Computed values

At the HSE06 level, tetragonal LuScF₆ in I4̄m2, tetragonal shows a computed direct gap Eg^dir of 8.84 eV, a D_calc of 4.05 g/cm^3 and an E_compound − E_competing phases of 95 meV/atom. At the r²SCAN+U+rVV10 level, monoclinic CoCrI₄ in Pc, monoclinic shows a computed direct gap Eg^dir of 0.73 eV. According to HSE06, rhombohedral BiGaF₆ in R3̄, rhombohedral has a computed direct gap Eg^dir of 6.97 eV. At the r²SCANh level, Na2Nb4O11 in P1 shows a computed direct gap Eg^dir of 4.27 eV and a D_calc of 4.79 g/cm^3. Experimentally, Na2Nb4O11 (C2/c) has a band gap of 3.6 eV (powder) and a density of 4.82 g/cm³ (X-ray density). According to HSE06, tetragonal ordered Sr₀.₅Ca₀.₅S in P4/mmm, tetragonal has a computed direct gap Eg^dir of 3.41 eV. At the HSE06 level, monoclinic PaSe₂Cl in P2₁/m, monoclinic shows a computed direct gap Eg^dir of 1.27 eV. At the r²SCAN+U level, CrB2O4 in P21/c shows a computed direct gap Eg^dir of 2.81 eV. According to HSE06, rhombohedral YZrI₆ in R32, rhombohedral has a computed direct gap Eg^dir of 1.69 eV. According to HSE06, monoclinic Rb₂Na₃IO₆ in C2/m, monoclinic has a computed direct gap Eg^dir of 4.21 eV. At the HSE06 level, KLuPtHfO6 in R3 shows a computed direct gap Eg^dir of 3.62 eV. At the HSEsol level, tetragonal Cs₂NaAgCl₆ in I4/mmm, tetragonal shows a computed direct gap Eg^dir of 1.41 eV, a D_calc of 3.49 g/cm^3 and an E_compound − E_competing phases of 58 meV/atom. At the r²SCAN+rVV10 level, triclinic CuMnOF₂ in P1̄, triclinic shows a computed direct gap Eg^dir of 0.47 eV. According to HSE06, CsAlF4 in P-62m has a computed direct gap Eg^dir of 9.38 eV. At the r2SCAN level, monoclinic Eu₂SiO₄ in P2₁, monoclinic shows a computed direct gap Eg^dir of 0.51 eV. Measurements on Eu2SiO4 (P21/c) find a band gap of 2.5 eV (295 K, optical absorption edge). At the r²SCAN+rVV10 level, ClOF in Cc shows a computed direct gap Eg^dir of 2.16 eV. At the HSE06 level, monoclinic ScOI in C2/m, monoclinic shows a computed direct gap Eg^dir of 3.31 eV.